formula	symmetry	case	method	remark	result	expt.
titanium tantalum aluminum carbide Ti₃TaAl₂C₂	P3m1	-	r2SCAN	-	ρ(300 K) 20.4 micro-ohm cm	-
In₂BP₃	I4̄m2	-0.5% biaxial strain in the (001) plane	r2SCAN	-	average volume per atom 20.3 Å³ per atom	-
GaIn₄P₃As₂	R3m	+3% uniaxial strain along [11-20], other dimensions held	r2SCAN	-	strain energy 7.937 meV per atom; longitudinal stress in uniaxial tension (+) or compression (−) 3.207 GPa	-
strontium magnesium hydride Sr₂MgH₆	P3̄m1	-	DSH	-	computed bandgap energy 4.42 eV	-
CoGaSn	F-43m	-	SevenNet-l3i5 (machine-learned potential)	-	average volume per atom 17.6 Å³ per atom	-
Sr₄CoAu intermetallic	P4/mmm	-	PBEsol	-	enthalpy of formation 0.01 eV per atom	-
Ca₃AsClBr₂	P4/mmm	-	r2SCAN	without LO-TO splitting	highest phonon wavenumber at q = 0 (without LO–TO splitting) 220 cm⁻¹	-
YRu2GeP	I4mm	-	vdW-DF	-	average volume per atom 17.6 Å³ per atom	-
ReMo₂Mn intermetallic	F4̄3m	-	r2SCAN	not the ground state; doubtful	net magnetic moment μ 0.54 μB/atom	-
Cd2SnO4	Pbam	-2.4% biaxial strain in the (100) plane	r2SCAN	-	average volume per atom 12.3 Å³ per atom	unstrained Cd2SnO4 (Pbam): volume = 12.51 Å³/atom (diffraction)
magnesium iridium phosphide Mg₂Ir₂P	P4/mbm	-	HSE06	-	average volume per atom 15.9 Å³ per atom	-
Pb₂Cd₂SeTe₃	R3m	on the lattice of Cd2Hg2SeTe3	PET-OMAD-S (machine-learned potential)	-	lowest zone-centre optic mode frequency (negative when imaginary) -31.76 cm⁻¹	-
Ti₃Ru₄Pt intermetallic	Pmmm	-	vdW-DF3-opt1	-	D(E) averaged from about 0.2 eV below to about 0.2 eV above EF 0.645 states/eV per atom	-
HfTaWMo	Pm	-	rev-vdW-DF2	doubtful: it includes the strain energy of another functional's geometry	enthalpy of formation 0.02 eV per atom	-
YHAt₂	P6₃/mmc	-	rVV10	-	enthalpy of formation -1.17 eV per atom	-
VMnFeSn intermetallic	F4̄3m	-	r2SCAN	doubtful: a missing or small moment may come from starting with too little spin, or none	average volume per atom 13.0 Å³ per atom	-
H₃F₂	P1	at 4.5 GPa	r²SCAN+D3(BJ)	-	computed smallest direct gap 9.489 eV	-
C15 TiCo2	Fd-3m	+1% biaxial strain in the (110) plane	PBEsol	-	average volume per atom 11.9 Å³ per atom	unstrained TiCo2 (Fd-3m): volume = 12.55 Å³/atom (diffraction)
BiAl₂PTe₄	P2/m	-	PET-OMAD-S (machine-learned potential)	-	K0 57 GPa	-
YTiNO2	I212121	-	r²SCAN+D3(BJ)	-	static relative permittivity 111.1	-
gold nickel silicide AuNi₂Si	I4/mcm	-	r2SCAN	-	ρ(300 K) 18.7 micro-ohm cm	-
nickel gallium sulfide NiGa₂S₄	C2/m	-	rVV10	-	average volume per atom 20.1 Å³ per atom	-
NbWMo₄ intermetallic	P3m1	-	PET-MAD-S 1.6 (machine-learned potential)	-	VRH shear modulus G 84.91 GPa; Young's modulus E in the Hill approximation 219.8 GPa; elastic tensor component C11 288.8 GPa; elastic tensor component C12 122.6 GPa; elastic tensor component C13 123.7 GPa; elastic tensor component C33 284.0 GPa	-
GaIn₂AsSb₂	I4̄m2	-	LDA	without LO-TO splitting	highest phonon wavenumber at q = 0 (without LO–TO splitting) 216 cm⁻¹	-